ZrNbGe2O8 (P-4m2), at 1.5 gigapascals by PBEsol → unit-cell parameter a 3.452 Å, cell length c 10.49 Å, calculated density 6.075 g/cm^3, avg. NN distance rNN 1.945 Å, shortest O–neighbor distance in the first coordination shell 1.900 Å, distance from oxygen to the furthest atom in its first coordination sphere 1.996 Å
PdSe (P42/m), +1% uniaxial strain along [100] by MACE-MPA-0 (machine-learned potential) → E(ε) − E(0) 0.383 meV per atom, uniaxial tensile stress (negative in compression) 0.590 GPa
PtCoFe2B4 (Pm) by PBEsol → density of states N(E) averaged over approximately EF ± 0.2 eV 0.519 states/eV per atom, spin polarization near EF -50.19 %, maximum local spin moment 1.066 μ_B
Ba3O2Se (I4/mmm) by MACE-MPA-0 (machine-learned potential) → atomic volume 28 Å3/atom
B2 InPd, at 9 gigapascals by PBEsol → atomic volume 16 Å3/atom
Mg2PCl (R3m) by PBE+D3(BJ) → softest optical mode frequency at q = 0 (negative if unstable) 70.58 cm-1
CuCoFe2 (Pmmm) by EAM (force field) → softest optical mode frequency at q = 0 (negative if unstable) 92.19 cm-1
NaCl-type cadmium selenide by r²SCAN → atomic volume 23 Å3/atom [observed: CdSe (P63mc): volume 28.05 Å³/atom (diffraction)]